Computed values

Crystal, Space group, System, Functional, Result, measured
Ga4P3As, P3m1, -0.5% biaxial strain in the (11-20) plane, GGA-PBEsol, lowest ω_opt(Γ) (< 0 if imaginary) 53.74 cm⁻¹, -
tetragonal InSr2O3F, #129, same cell size and shape as Ba2InO3F, GGA-PBEsol, lowest ω_opt(Γ) (< 0 if imaginary) -74.04 cm⁻¹, -
rhombohedral SrLi4P2, #166, -, GGA-PBEsol, lowest ω_opt(Γ) (< 0 if imaginary) 118.4 cm⁻¹; directionally averaged lattice thermal conductivity κL at room temperature 3.778 W/m-K; κph(300 K) perpendicular to the c axis 4.242 W/m-K; c-axis phonon thermal conductivity κph at room temperature 2.851 W/m-K; average lattice thermal conductivity of the isotopically pure crystal at room temperature 3.831 W/m-K, -
Ti4Fe, I4/m, at 3 GPa, HSE, lowest ω_opt(Γ) (< 0 if imaginary) -28.69 cm⁻¹, -
hexagonal TlY2RbTe4, #187, -, r²SCAN, lowest ω_opt(Γ) (< 0 if imaginary) 29.76 cm⁻¹; directionally averaged lattice thermal conductivity κL at room temperature 1.117 W/m-K; κph(300 K) perpendicular to the c axis 1.388 W/m-K; c-axis phonon thermal conductivity κph at room temperature 0.573 W/m-K; average lattice thermal conductivity of the isotopically pure crystal at room temperature 1.121 W/m-K, -
Heusler Ni2MnSb, #225, -, HSE, lowest ω_opt(Γ) (< 0 if imaginary) 115.2 cm⁻¹, -
tetragonal Co2MnMg, #123, (001) plane strained biaxially by -0.75%, PET-OMat-S (machine-learned potential), lowest ω_opt(Γ) (< 0 if imaginary) 193.0 cm⁻¹, -
Ba2CdTe2F2, P-4m2, -, GGA-PBEsol, lowest ω_opt(Γ) (< 0 if imaginary) 50.14 cm⁻¹; average ε∞ 5.706; static refractive index n(0) averaged over directions 2.389, -
cubic TlNaFr2F6, #225, -, GGA-PBEsol, lowest ω_opt(Γ) (< 0 if imaginary) 53.58 cm⁻¹; average ε∞ 2.626; static refractive index n(0) averaged over directions 1.621; ne − no 0.000, -
tetragonal HfSiO4, #141, (001) plane strained biaxially by +1.5%, r²SCAN, lowest ω_opt(Γ) (< 0 if imaginary) 154.3 cm⁻¹; directionally averaged lattice thermal conductivity κL at room temperature 17.66 W/m-K; κph(300 K) perpendicular to the c axis 16.23 W/m-K; c-axis phonon thermal conductivity κph at room temperature 20.51 W/m-K; average lattice thermal conductivity of the isotopically pure crystal at room temperature 17.77 W/m-K, "unstrained HfSiO4 (I41/amd): thermal conductivity = 13.3 W/(m K) (polycrystal, 97.6% dense, 303 K, laser flash and hot disk), thermal conductivity = 11 W/(m K) (polycrystal, 295 K)"
tetragonal Ni2TiZrGe4, #99, -, HISS, lowest ω_opt(Γ) (< 0 if imaginary) 95.99 cm⁻¹, -
tetragonal Ru2CaGe2, #139, -, r²SCAN, lowest ω_opt(Γ) (< 0 if imaginary) 129.3 cm⁻¹; ρph(300 K) in the ab plane 22.59 μΩ·cm; c-axis resistivity due to electron-phonon scattering at room temperature 44.86 μΩ·cm; total EPC strength λ 0.203; electron mean free path (EMFP) at room temperature 9.437 nm, -
Hf3Sn, Pm-3n, -, r²SCAN, lowest ω_opt(Γ) (< 0 if imaginary) 74.24 cm⁻¹, -
orthorhombic GaCuRhCa2, #44, pressure: 2 GPa, r²SCAN, lowest ω_opt(Γ) (< 0 if imaginary) 105.5 cm⁻¹, -
tetragonal Mg3BN3, #123, -, vdW-DF-cx, lowest ω_opt(Γ) (< 0 if imaginary) 145.6 cm⁻¹, -
trigonal Ga2CuPt2, #164, -, r²SCAN, lowest ω_opt(Γ) (< 0 if imaginary) 77.21 cm⁻¹, -